Compound & Symmetry & System & Functional & Remark & Result & observed \\
\hline
barium phosphide Ba5P4 & Cmce & (001) biaxial strain, ε = +1.5% & DFT (PBEsol) & - & minimum optical phonon frequency ω_min at the Γ point (imaginary modes negative) 15.32 1/cm & - \\
C40 CrSi2 & - & - & SevenNet-l3i5 (machine-learned potential) & without LO-TO splitting & highest-frequency Γ mode without LO–TO splitting 391 1/cm & highest zone-centre phonon 456 cm⁻¹ (the highest Raman-active mode, at 295 K, by Raman spectroscopy, on a single crystal) \\
RhAg2Ga & P4/mmm & - & AM05 & - & cell volume per atom 15.1 Å^3/atom & - \\
intermetallic Sc3CoIn2 & P4/mmm & +2.4% equibiaxial strain in (110), other strain components zero & DFT (PBEsol) & - & net spin moment 0.06 μB per atom & - \\